Task: estimate the DFT (LDA) result for parascandolaite (KMgF$_3$).
Answer: calculated width of the largest electronic gap close to E$_F$ 6.949 eV and calculated E$_{gap}$ (HOMO-LUMO) 6.949 eV

Task: estimate the DFT-r2SCAN result for the (010) surface of Sn2STe [Cm] (6.4 Å film).
Answer: valence band maximum below the vacuum level 4.32 eV

Task: estimate the DFT-PBE result for L10 PdPt (remark: doubtful).
Answer: density of states within about 0.4 eV of the Fermi energy 1.543 states/eV per atom

Task: estimate the r2SCAN+rVV10 result for a (11$\bar{2}$0)-oriented SrAu$_2$ surface [P6/mmm] (7.2-Å-thick slab).
Answer: density of states within about 0.2 eV of the Fermi energy 0.283 states/eV per atom

Task: estimate the DFT-PBEsol result for a (100)-oriented TiSi surface [Cmmm] (7.2-Å-thick slab) (remark: doubtful: it includes the strain energy of another functional's geometry).
Answer: specific surface energy 1.72 J/m^2

Task: estimate the DFT (LDA) result for a nanosheet of InSbSe$_3$ [R3m] (1L) (remark: doubtful).
Answer: electron affinity 4.64 eV

Q: What does AM05 give for the $\mathrm{La_{Ba}}$ defect in Ba$_3$N [P6$_3$/mcm] (1 in every 18 substituted)?
A: The density of states within about 0.4 eV of the Fermi energy is 0.929 states/eV per atom.

Q: What does DFT-PBE give for a neutral Ni vacancy in K2NiF4 [I4/mmm] (28-atom cell) (remark: doubtful)?
A: The calculated width of the largest electronic gap close to E$_F$ is 2.387 eV and the calculated E$_{gap}$ (HOMO-LUMO) is 0.050 eV.

Task: estimate the PBE0 result for wurtzite InN [P6$_3$mc].
Answer: calculated width of the largest electronic gap close to E$_F$ 1.325 eV and calculated E$_{gap}$ (HOMO-LUMO) 1.325 eV
In the lab, it shows a band gap of 0.7 eV (300 K, direct).

Q: What does DFT-r2SCAN give for hexagonal WSi$_2$?
A: The cell volume per atom is 13.4 Å³/atom.
Measurements on WSi2 (I4/mmm) find a volume of 13.48 Å³/atom (diffraction).

Q: What does PBE+D3(BJ) give for TiSeS [P$\bar{3}$m1]?
A: The density of states within about 0.4 eV of the Fermi energy is 0.297 states/eV per atom.

Q: What does DFT-PBEsol give for a (11$\bar{2}$0)-oriented MoN surface [P6$_3$/mmc] (5.7-Å-thick slab)?
A: The density of states within about 0.2 eV of the Fermi energy is 0.568 states/eV per atom.

Task: estimate the DFT-PBEsol result for HgReO$_3$ [Pm$\bar{3}$m].
Answer: density of states within about 0.4 eV of the Fermi energy 0.550 states/eV per atom

Q: What does DFT (LDA) give for Hf$_2$ZrSnO$_8$ [I$\bar{4}$2m]?
A: The calculated band-gap energy is 3.44 eV.

Q: What does AM05 give for the $\mathrm{P_{Ge}}$ defect (site 2 of 2) in Si$_4$CGe$_3$ [Amm2] (1 in every 12 substituted)?
A: The density of states within about 0.4 eV of the Fermi energy is 0.130 states/eV per atom.

Q: What does DFT-PBEsol give for a neutral W vacancy in NbWMo [P3m1] (27-atom cell)?
A: The density of states within about 0.4 eV of the Fermi energy is 0.669 states/eV per atom.